sphalerite-type cadmium telluride, -1% biaxial strain in the (110) plane / GGA-PBE (remark: without LO-TO splitting) / highest-frequency Γ mode without LO–TO splitting: 140 cm-1; vs experimental value: unstrained CdTe (F-43m): highest zone-centre phonon 141 cm⁻¹ (Raman scattering)
YCo5 (P6/mmm) / GGA-PBE / density of states N(E) averaged over approximately EF ± 0.2 eV: 1.502 states/eV per atom / spin polarization around the Fermi energy: -77.27 % / largest single-site spin moment (m_max): 1.462 μB; vs experimental value: ordered moment 1.74 μB (CaCu5 type, for Co, neutron diffraction)
hexagonal In2AlN3 (P63mc, hexagonal) / GGA-PBE / heat of formation: -0.27 eV/atom
PtSe2, sheet, -0.75% biaxial strain in its plane / GFN1-xTB (tight binding) / calculated lowest direct band-gap energy E_dir: 1.211 eV
tetragonal MgAlCH (P4/mmm, tetragonal) / SevenNet-l3i5 (machine-learned potential) / heat of formation: 0.05 eV/atom
cubic zirconium oxide (Fm-3m, cubic), at 1.5 GPa / PET-OMat-S (machine-learned potential) / lowest Γ-point phonon frequency excluding acoustic modes (imaginary reported as negative): 231.6 cm-1
CoSi2 (Cmce) / LDA / density of states N(E) averaged over approximately EF ± 0.4 eV: 0.292 states/eV per atom
orthorhombic GeSi2N4 (Imma, orthorhombic), +1.6% biaxial strain in the (001) plane, other dimensions held / HSE06@PBE / calculated lowest direct band-gap energy E_dir: 2.899 eV
cubic ferrosoferric oxide, +1% uniaxial strain along [001] / GGA-PBEsol / mean atomic volume: 10.1 Å^3/atom; vs experimental value: unstrained Fe3O4 (Fd-3m): volume 10.53 Å³/atom (10 K, diffraction)
orthorhombic HfVTi2O8 (Cmm2, orthorhombic), +1% biaxial strain in the (100) plane / GGA-PBEsol (remark: doubtful) / spin polarization around the Fermi energy: 92.95 %
VTaC2 (R-3m), +1% biaxial strain in the (10-10) plane / PET-OMAD-S (machine-learned potential) / mean atomic volume: 10.0 Å^3/atom
orthorhombic HZO (Pban, orthorhombic), +2% biaxial strain in the (100) plane / PET-OMAD-S (machine-learned potential) / mean atomic volume: 11.3 Å^3/atom
rhombohedral LiBiHf2O6 (R3, rhombohedral) / MACE-MPA-0 (machine-learned potential) (remark: without LO-TO splitting) / highest-frequency Γ mode without LO–TO splitting: 750 cm-1
orthorhombic MgMnF4 (Cmmm, orthorhombic), +1% uniaxial strain along [010] / GGA-PBE / mean atomic volume: 12.6 Å^3/atom
magnesium dichloride, 2D slab / GGA-PBEsol / average nearest-neighbor distance: 2.496 angstrom / thickness d from the bottommost to the topmost atom: 2.745 angstrom / a-axis length: 3.610 angstrom / average nearest-neighbor distance at the 6-coordinate Mg site: 2.496 angstrom
rhombohedral MgCdGeSiO6 (R3, rhombohedral) / r²SCAN / heat of formation: -2.30 eV/atom
tetragonal Au4Al5Ga3 (P-42m, tetragonal), P-42m order with 58% unlike pairs / GGA-PBE / density of states N(E) averaged over approximately EF ± 0.4 eV: 0.332 states/eV per atom / energy per atom referenced to the P-43m atomic arrangement: 1.943 meV/atom
Co2Pd2Mn (R3m), +1.2% biaxial strain in the (0001) plane / GGA-PBEsol / mean atomic volume: 13.0 Å^3/atom
orthorhombic Cd2SSe (I212121, orthorhombic) / r²SCAN / a-axis length: 6.011 angstrom / b lattice parameter: 6.012 angstrom / c: 24.02 angstrom / mass density: 5.141 g/cm^3 / average nearest-neighbor distance: 2.576 angstrom
monoclinic Ge2CO6 (C2, monoclinic) / r²SCAN / incompressibility: 81 GPa
monoclinic Mg2CdZnO4 (Pm, monoclinic), +2% biaxial strain in the (001) plane, other dimensions held / GGA-PBE / calculated lowest direct band-gap energy E_dir: 1.174 eV
rhombohedral HfVO4 (R-3m, rhombohedral) / SevenNet-0 (machine-learned potential) (remark: without LO-TO splitting) / highest-frequency Γ mode without LO–TO splitting: 606 cm-1
orthorhombic NbMoSi4 (Cmmm, orthorhombic) / PET-OMat-S (machine-learned potential) / mean atomic volume: 14.2 Å^3/atom
trigonal Mo2SSe3 (P3m1, trigonal) / r²SCAN+D3(BJ) / hole effective mass (harmonic mean over directions): 0.874 m₀